Calculated properties

Compound, Space group, System, Functional, Remark, Result, experimental value
TaWV₂S₈, Pmm2, "Sb(V) (site 1 of 2), substitution level 1/4", rVV10, -, density of states within about 0.4 eV of the Fermi level 0.475 states/eV per atom; spin polarisation near the Fermi level -7.75 %; largest spin moment on one atom 0.767 μB, -
Mg₄AgCu (100), I422, 6.5 Å slab, PBEsol, -, surface energy 1.1 J/m2, -
VW₃CN₃, P3m1, -, PBEsol, -, volume 10 Å³/atom, -
double perovskite CaHe₂ZrF₆, -, "neutral Vac(Ca), periodic cell with 40 atoms", B1WC, -, net spin moment of the cell 2 μB, -
IrSn₄, P4/nbm, -, TASK, -, density of states within about 0.2 eV of the Fermi level 0.278 states/eV per atom, -
LiRuO₃ (100), Pnma, 10.3 Å slab, LDA, -, work function 5.3 eV, -
Mo3Ga2B2, Immm, -, SevenNet-0 (machine-learned potential), -, elastic Debye temperature 369.8 K, -
BaGa₃Al, -, "(100)-oriented film, about 11 Å thick, with magnesium in place of the outermost aluminum", HSE06, doubtful, density of states within about 0.2 eV of the Fermi level 0.401 states/eV per atom, -
CsMg₂Zn₂As₃, Pmmm, "neutral Heᵢ, 32-atom supercell, elemental reference states", WC, doubtful: it includes the strain energy of another functional's geometry, defect formation energy 0.6 eV, -
PtSe₂Br₂, C2/m, "2D sheet, 3-layer-thick film", rVV10, -, ionization energy 6.2 eV, -
YAlO3, Pnma, "(001) surface, 5.2 Å film", HSE06, -, calculated band gap 4.9 eV, -
Si₂Te₃, -, "neutral Si(Te) in a sheet, periodic cell with 30 atoms", r²SCAN, -, height between the outermost atoms 3.735 Å; mean outward shift of the defect site's first shell of neighbours -0.220 Å; largest shift of a host atom 0.230 Å, -
YSc₅Rh₃Pd₃, Imm2, -, PET-MAD-S 1.6 (machine-learned potential), -, energy of formation -1.0 eV/atom, -
CaSc₄Ni₅ (110), P4/mmm, 9.0 Å slab, r²SCAN, -, work function 3.3 eV, -
Ge₆Si₅C, Pmm2, "In(Si) (site 2 of 5), substitution level 1/20", PBEsol, -, substitution energy 0.1 eV, -
AlB₅N₆, P-62m, -, r²SCAN+rVV10, -, density 2.407 g/cm³; mean distance to the nearest neighbour 1.483 Å; lattice constant a 4.515 Å; lattice constant c 6.450 Å; mean distance from B to its 3 nearest neighbours 1.467 Å; mean distance from Al to its 3 nearest neighbours 1.721 Å, -
MgAl2Se4, I-42m, -, PET-OMat-S+D3(BJ) (machine-learned potential), -, bulk modulus 41 GPa, -
Al₂Te₃ (010), Cc, 6.3 Å slab, LDA, -, electron affinity 4.1 eV, -
Hf₂PS₂, C2/m, -, rev-vdW-DF2, -, density of states within about 0.4 eV of the Fermi level 0.292 states/eV per atom, -
MnPt2Al, P4/mmm, "(110) surface, 12.1 Å film", PBEsol, not the ground state, surface energy 1.8 J/m2, -
La₂RhCo₃As₄, P-4m2, -, PBEsol, -, density of states within about 0.4 eV of the Fermi level 0.631 states/eV per atom; spin polarisation near the Fermi level 5.00 %; shear modulus (Hill average) 69.77 GPa; Young's modulus (Hill average) 180.2 GPa; elastic constant C11 232.6 GPa; elastic constant C12 80.36 GPa, -
ThNCl, P4/nmm, "(100) surface, 12.1 Å film", HSE12+SOC, -, electron affinity 1.4 eV, -
RuIrCo₃ (010), Imm2, 3.5 Å slab, HSE06, "doubtful: the cells may be in different spin or electronic states, so their differences needn't come from the stated change", net moment 1.5 μB/atom, -
Ta₂IrAl₃ (10-10), P6₃/mmc, 8.9 Å slab, HSEsol+SOC, doubtful: it includes the strain energy of another functional's geometry, surface energy 2.1 J/m2, -
La3RhNi2Sn3, P-62m, "(10-10) surface, 12.8 Å film", r²SCAN, -, density of states within about 0.2 eV of the Fermi level 0.491 states/eV per atom, -
CdI2-type SnSe₂, -, -, r²SCAN-L, -, calculated widest gap near the Fermi level 0.858 eV; calculated gap between filled and empty levels 0.858 eV, band gap = 1.23 eV (piezoreflectance and absorption)
Ti₇Nb₃, -, "(100)-oriented film, ~13 Å thick, indexed on the ordered crystal's axes, outermost Ti replaced by Zr", HSE06, -, calculated band gap 0.0 eV, -
SnS₂, R-3m, "2D sheet, 3-layer-thick film", r²SCAN+rVV10, -, cleavage energy 0.3 J/m2, -
Sn5Ge7, P-4m2, "Ga substituting for Ge (site 4 of 4), 1 in 14", optB88-vdW, -, density of states within about 0.4 eV of the Fermi level 0.183 states/eV per atom, -
KIrS2, R3m, "(11-20) surface, 9.2 Å film", r²SCAN+SOC, -, ionization energy 3.4 eV, -
SrAg6Zn6, C2/m, "neutral Ag vacancy (site 1 of 3), 26-atom cell, from the pure elements", MACE-MPA-0 (machine-learned potential), -, defect formation energy 0.7 eV, -
YHf2Rh3, P4/mmm, "(101) surface, 9.2 Å film", HSE06, -, calculated band gap 0.0 eV, -